Simulation summary

| Formula | Space group | experiment | Functional | Volume [Å³ per atom] |
|---|---|---|---|---|
| Al4Fe4Mn2Si2Ti | Immm, no. 71 | - | DFT-r2SCAN | 13.0 |
| NaSbSe2 | P-1, no. 2 | - | DFT-r2SCAN | 26.5 |
| rock-salt VN | Fm-3m | volume 8.77 Å³/atom (diffraction) | DFT-r2SCAN | 8.9 |
| Na2CuTe2 (sodium copper telluride) | Cmce, no. 64 | - | r2SCAN+rVV10 | 25.0 |
| magnesium hydride | I41/amd, no. 141 | MgH2 (P42/mnm): volume 10.27 Å³/atom (diffraction) | DFT-HSE06 | 11.2 |
| Ba2Cl2NNa | P-3m1, no. 164 | - | DFT-PBEsol | 25.2 |
| intermetallic Ni2RhBe3 | P4/mmm, no. 123 | - | DFT-r2SCAN | 9.4 |
| Ti4Fe5Sb4 (titanium iron antimonide) | P-43m, no. 215 | - | DFT-PBE | 16.2 |